DFT-PBE run on Cr3Sb4O6F6 [I23] finished: ΔE_f = -1.75 eV atom⁻¹
DFT-r2SCAN run on CuFeS2 [P41212, No. 92] finished: ΔE_f = -0.51 eV atom⁻¹ [measured: CuFeS2 (I-42d): formation enthalpy = -193.6 kJ/mol (298.15 K)]
DFT-r2SCAN run on Li7Ag5Se6 [P1] finished: ΔE_f = -0.88 eV atom⁻¹
r2SCAN+rVV10 run on Cs2Se [P4/nmm, No. 129] finished: ΔE_f = -1.28 eV atom⁻¹
DFT-HSE06 run on Th2ZrO6 [Fmm2] finished: ΔE_f = -3.79 eV atom⁻¹
DFT-r2SCAN run on Na2RuO4 [P-62m] finished: ΔE_f = -1.37 eV atom⁻¹
r2SCAN+U run on SrLaCoO4 [P21, No. 4] finished: ΔE_f = -2.71 eV atom⁻¹
r2SCAN+rVV10 run on CsRbSn2O3 [R-3m, No. 166] finished: ΔE_f = -1.62 eV atom⁻¹
r2SCAN+U+rVV10 run on RbMnCl3 [Pnma] finished: ΔE_f = -1.94 eV atom⁻¹ [measured: RbMnCl3 (hexagonal, hexagonal BaTiO3 type, P63/mmc): formation enthalpy = -224.7 kcal/mol (298 K, solution calorimetry)]
DFT-r2SCAN run on Sr2ZrGeO6 [P4/mbm, No. 127] finished: ΔE_f = -3.01 eV atom⁻¹
DFT-r2SCAN run on YRh2GeSi [P4/nmm] finished: ΔE_f = -1.07 eV atom⁻¹
DFT-r2SCAN run on TlPbP2Se6 [Pc, No. 7] finished: ΔE_f = -0.31 eV atom⁻¹
DFT-r2SCAN run on NiMnS2 [R-3m, No. 166] finished: ΔE_f = -0.76 eV atom⁻¹
DFT-r2SCAN run on Cu2Co3O8 [C2/m, No. 12] finished: ΔE_f = -0.99 eV atom⁻¹
DFT-PBE run on Ba2Pb [Fm-3m, No. 225] finished: ΔE_f = -0.49 eV atom⁻¹ [measured: Ba2Pb (Pnma): formation enthalpy = -201 kJ/mol]
DFT-r2SCAN run on ScB2O4F [Amm2] finished: ΔE_f = -3.07 eV atom⁻¹